Q: What does HSE06 hybrid DFT give for fct PtCo?
A: The density of states within about 0.4 eV of the Fermi energy is 0.368 states/eV per atom, the spin polarization around the Fermi energy is -39.05 % and the largest single-site spin moment (m_max) is 2.454 μB.
Experiment gives it an ordered moment of 1.7 μB (for Co, on a powder).

Q: What does DFT (PBEsol) give for Ta_{Zr} in hexagonal ordered Hf0.5Zr0.5N in P-6m2 (1 out of 9)?
A: The density of states within about 0.4 eV of the Fermi energy is 0.253 states/eV per atom.

Q: What does r²SCAN-L give for neutral V_{K} (site 1 of 2) in trigonal Ta2HfK3O9 in P-3m1 (calculated in a cell of 45 atoms)?
A: The density of states within about 0.4 eV of the Fermi energy is 0.461 states/eV per atom.

Q: What does HISS give for tetragonal Zn2CuPt9 in P4/mmm?
A: The density of states within about 0.4 eV of the Fermi energy is 0.578 states/eV per atom.

Q: What does DFT (PBEsol) give for orthorhombic BiAgPd3Ni3 in Amm2?
A: The density of states within about 0.4 eV of the Fermi energy is 1.140 states/eV per atom, the spin polarization around the Fermi energy is -22.25 %, the Hill-averaged shear modulus GH is 45.36 GPa, the Hill-averaged Young's modulus is 124.8 GPa, the maximum zone-centre vibrational frequency of the computational cell is 229.4 cm-1 and the largest single-site spin moment (m_max) is 0.265 μB.

Q: What does DFT (PBEsol) give for Al_{Pt} in hexagonal PtLuAs in P63/mmc (1 out of 12)?
A: The density of states within about 0.4 eV of the Fermi energy is 0.292 states/eV per atom.

Q: What does DFT (PBEsol) give for neutral Ge_{Ti} in tetragonal TiYGe in I4/mmm (calculated in a cell of 30 atoms)?
A: The density of states within about 0.4 eV of the Fermi energy is 1.122 states/eV per atom, the spin polarization around the Fermi energy is -1.17 %, the M_tot per cell is 5.832 μB and the largest single-site spin moment (m_max) is 0.458 μB.

Q: What does r2SCAN meta-GGA give for neutral v_{W} (site 2 of 4) in monoclinic W4VTiN6 in Pm (calculated in a cell of 24 atoms)?
A: The density of states within about 0.4 eV of the Fermi energy is 0.171 states/eV per atom.